First-principles data

monoclinic Ca3Mg3N4 (#10)
functional: r2SCAN
computed minimum vertical band gap: 0.840 eV

tetragonal ScYAl2N4 (#123), cell parameters taken from ScInAl2N4
functional: HSEsol
computed minimum vertical band gap: 1.393 eV

orthorhombic tridymite (silicon(IV) oxide) (#20), (001) in-plane biaxial strain of +1%
functional: HSE06@PBE
computed minimum vertical band gap: 7.254 eV
measured: unstrained SiO2 (P42/mnm): optical gap = 8.75 eV (single crystal, 290 K, optical absorption threshold)

CdSeO4 (Cmcm)
functional: HSE06@PBE
computed minimum vertical band gap: 3.841 eV

hexagonal stannous selenide (SnSe) (#186)
functional: r2SCAN+rVV10
computed minimum vertical band gap: 0.814 eV
measured: SnSe (orthorhombic, Pnma): smallest direct gap = 1.2 eV (300 K)

triclinic Al7As3PSb3 (#1)
functional: PBEsol
computed minimum vertical band gap: 1.477 eV

PbGeSi4N8 (Pm)
functional: HSEsol
computed minimum vertical band gap: 2.980 eV

hexagonal Al4N3P (#187)
functional: vdW-DF
computed minimum vertical band gap: 1.707 eV

rhombohedral Pb3ZnSSe3 (#160)
functional: LDA
computed minimum vertical band gap: 1.327 eV

monoclinic InGa2AlSb4 (#8)
functional: HSE06@PBE
computed minimum vertical band gap: 0.797 eV

orthorhombic Ti2ZrO6 (#71), cell parameters taken from Hf2ZrO6
functional: HSE06
computed minimum vertical band gap: 2.767 eV

trigonal W3MoSSe7 (#156)
functional: GFN1-xTB (tight binding)
computed minimum vertical band gap: 1.212 eV

SnGeSeTe, sheet, +2% uniaxial strain along a shortest lattice vector
functional: rev-vdW-DF2
computed minimum vertical band gap: 0.780 eV

tetragonal lanthanum orthoniobate (LaNbO4) (#115)
functional: HSE06
computed minimum vertical band gap: 3.394 eV
measured: LaNbO4 (monoclinic fergusonite, C2/c): band gap = 4.35 eV (powder, UV-vis diffuse reflectance)

tetragonal strontium zirconium trioxide (SrZrO3) (#99)
functional: GW (G0W0@PBEsol)
computed minimum vertical band gap: 5.490 eV

monoclinic scandium orthoaluminate (ScAlO3) (#8), under uniaxial strain of -2.4% in the [100] direction
functional: HSE06
computed minimum vertical band gap: 5.017 eV

GaAlSb2 (Pm), -0.8% uniaxial strain along [010]
functional: HSE06@PBE
computed minimum vertical band gap: 1.153 eV

orthorhombic WMo3Te8 (#25), under uniaxial strain of +1% in the [100] direction, other dimensions fixed
functional: HSE06@PBE
computed minimum vertical band gap: 1.274 eV

orthorhombic hafnium(IV) selenide (HfSe2) (#29)
functional: HSE06
computed minimum vertical band gap: 1.884 eV
measured: HfSe2 (1T, P-3m1): smallest direct gap = 2.02 eV (reflectivity)

SiGe (Cc)
functional: HSE06
remark: doubtful: the step to a band edge, which was taken from another method's bands, may not hold here
computed minimum vertical band gap: 1.087 eV

tetragonal Pb2SnSe2Te (#107), under uniaxial strain of -0.75% in the [100] direction
functional: PBE
computed minimum vertical band gap: 0.485 eV

orthorhombic Sn5GeSi4 (#44), (001) in-plane biaxial strain of -2%
functional: PW91
computed minimum vertical band gap: 0.667 eV

InGaP2 (P3m1), -2.25% biaxial strain in the (10-10) plane, other dimensions held
functional: PBE
computed minimum vertical band gap: 0.706 eV
measured: unstrained Ga0.5In0.5P (alloy, F-43m): band gap = 1.9 eV (298 K, direct, random alloy (disordered Ga/In))

HfTiO4 (Pc)
functional: PW91
computed minimum vertical band gap: 2.897 eV

α-zirconium nitride bromide, cell parameters taken from ZrNI
functional: PBE+D3(BJ)
computed minimum vertical band gap: 1.773 eV

monoclinic Ga2AlAs2Sb (#8), +1.5% shear deformation between [001] and [010]
functional: HSE06@PBE
computed minimum vertical band gap: 0.668 eV

orthorhombic BaPbZr2O6 (#25)
functional: HSE06@PBE
computed minimum vertical band gap: 4.924 eV

wurtzite aluminium arsenide
functional: PBE0@PBE
computed minimum vertical band gap: 3.153 eV
measured: AlAs (F-43m): smallest direct gap = 3.0 eV (298 K)

GeSi4 (R3m), +0.75% biaxial strain in the (0001) plane
functional: PBE
computed minimum vertical band gap: 1.173 eV

tetragonal mercury monobromide (HgBr) (#139), +3.38% shear deformation between [110] and [001]
functional: HSE06@PBE
computed minimum vertical band gap: 3.345 eV

monoclinic Cu3PS2Se2 (#5)
functional: HSE06+D4
computed minimum vertical band gap: 1.510 eV

orthorhombic BC2N (#17), (010) in-plane biaxial strain of -2.4%
functional: PBE0
computed minimum vertical band gap: 4.124 eV